First-principles data

With SevenNet-0+D3(BJ) (machine-learned potential), we obtain for orthorhombic Ba2InSbSe5 (space group Cmc21) (+0.75% uniaxial strain along [001]) a volume of 30 Å³/atom. When unstrained Ba2InSbSe5 (Cmc21) is measured, the volume is 29.56 Å³/atom (153 K, diffraction).

Calculations on hexagonal ordered Sn0.25Ge0.75 (space group P63mc) (-1% biaxial strain in the (0001) plane) with GFN1-xTB (tight binding) yield a lowest optical phonon at the zone centre (negative if imaginary) of 22.96 cm⁻¹.

Calculations on LaTiO2S (space group P4/mmm) (at 12 GPa) with DFT-PBE yield a density of states within about 0.2 eV of the Fermi level of 0.351 states/eV per atom.

Calculations on L12 CuAu3 with DFT-PBE yield a volume of 17 Å³/atom. As measured, CuAu3 (Pm-3m) has a volume of 15.76 Å³/atom (diffraction).

Calculations on B5AlP4As2 (space group Cm) with DFT-r2SCAN yield a mean electron effective mass of 0.31 m_e.

With DFT-PBE, we obtain for monoclinic ordered Ga0.5In0.5Sb (space group C2/m) a density of 6.798 g/cm³, a mean distance to the nearest neighbour of 2.949 Å, a lattice constant a of 7.956 Å, a lattice constant b of 3.295 Å, a lattice constant c of 8.031 Å and a β of the conventional cell of 96.57 °.

Calculations on orthorhombic TiRu3O8 (space group Immm) (+1.6% biaxial strain in the (001) plane, other dimensions held) with revPBE yield a density of states within about 0.4 eV of the Fermi level of 0.698 states/eV per atom.

With DFT-PBEsol, we obtain for hexagonal ScNi5 (space group P6/mmm) (-2.4% uniaxial strain along [0001], other dimensions held) a computed band gap of 0.0 eV.

Calculations on orthorhombic YNiC2 (space group Amm2) (-3% biaxial strain in the (001) plane, other dimensions held) with PET-OMAD-S (machine-learned potential) yield an energy relative to the unstrained cell of 26.35 meV/atom and a mean in-plane stress, positive in tension of -12.39 GPa.

Calculations on tetragonal MnCoAl2 (space group P4/mmm) with DFT-PBEsol yield a volume of 12 Å³/atom.

Calculations on rhombohedral Ba3Cr2O8 (space group R-3m) with DFT-PBE yield a largest spin moment on one atom of 0.890 μB.

Calculations on MnFe6Pt2Ni (space group P4mm) with PET-OMat-S (machine-learned potential) (remark: without LO-TO splitting) yield a highest zone-center phonon frequency of 269 cm-1.

With HSEsol, we obtain for a nanosheet of KI a computed band gap of 5.1 eV.

With PBE+U, we obtain for InSbNi2O6 (space group R3) (-3% biaxial strain in the (0001) plane, other dimensions held) a net magnetic moment of 0.0 μB/atom.

With DFT-PBEsol, we obtain for Li2AuIn (space group F-43m) a density of states within about 0.2 eV of the Fermi level of 0.302 states/eV per atom, a mean Fermi velocity of 10.64 10⁵ m/s, a Drude plasma energy (mean over directions) of 7.471 eV and a resistivity times mean free path, ρλ (mean over directions) of 9.710 10⁻¹⁶ Ω m².

With Stillinger-Weber (force field), we obtain for CdZn2S3 (space group Imm2) (-0.5% biaxial strain in the (100) plane) an energy relative to the unstrained cell of 0.412 meV/atom and a mean in-plane stress, positive in tension of -0.629 GPa.

Calculations on olivine-type LiMgPO4 with DFT-PBEsol yield a formation energy of -2.7 eV/atom.

With DFT-PBEsol, we obtain for Si2As2O (space group Cmc21) a mean electron effective mass of 0.37 m_e.

With PBE+D3(BJ), we obtain for trigonal PtTe2 (space group P-3m1) an elastic Debye temperature of 232.2 K.

Calculations on Sr2NbTiO6 (space group P4/mmm) (+4.5% shear strain between [110] and [001]) with PET-OMat-S (machine-learned potential) yield an energy relative to the unstrained cell of 6.482 meV/atom and a shear stress of 3.541 GPa.

Calculations on rhombohedral MoRu (space group R-3m) with vdW-DF-cx yield a formation energy of 0.1 eV/atom.

With DFT-r2SCAN, we obtain for ZrHfMo2Si4 (space group Pmm2) a density of states within about 0.2 eV of the Fermi level of 0.531 states/eV per atom.

With DFT-r2SCAN, we obtain for orthorhombic TaVS5 (space group Pmm2) (at 9 GPa) a density of states within about 0.4 eV of the Fermi level of 0.442 states/eV per atom, a spin polarisation near the Fermi level of 26.30 % and a largest spin moment on one atom of 0.678 μB.

Calculations on trigonal MnVAsSb (space group P3m1) with DFT-r2SCAN yield a net magnetic moment of 1.1 μB/atom.

Calculations on cubic HfSiO4 (space group F-43m) (+2% biaxial strain in the (111) plane, other dimensions held) with DFT (LDA) yield a mean electron effective mass of 0.65 m_e.

Calculations on open-framework Si (Si24) (space group Cmcm) (at 6 GPa) with DFT (LDA) yield a computed band gap of 0.3 eV. Experiment gives Si (Cmcm) at ambient pressure a band gap of 1.29 eV (powder, optical absorption edge).

Calculations on trigonal InGaAlSb3 (space group P3m1) (-1.2% biaxial strain in the (0001) plane) with DFT-PBEsol yield a volume of 30 Å³/atom.

With r2SCAN+rVV10, we obtain for Ba2AlTaO6 (space group Fm-3m) a volume of 13 Å³/atom.

Calculations on orthorhombic ordered Sn0.25Ge0.5Si0.25O2 (space group Cmmm) with HSE06@PBE yield a computed band gap of 3.7 eV.

Calculations on tetragonal ordered Hf0.5Ti0.5N (space group P4/mmm) with revPBE yield a density of states within about 0.2 eV of the Fermi level of 0.433 states/eV per atom and a mean Fermi velocity of 7.022 10⁵ m/s.

Calculations on monoclinic CoZn5O6 (space group Cm) with MACE-MPA-0 (machine-learned potential) (remark: not the ground state) yield a volume of 12 Å³/atom.

Calculations on monoclinic ordered Hf0.25Zr0.75Si (space group Pm) with DFT-PBE yield a computed band gap of 0.0 eV.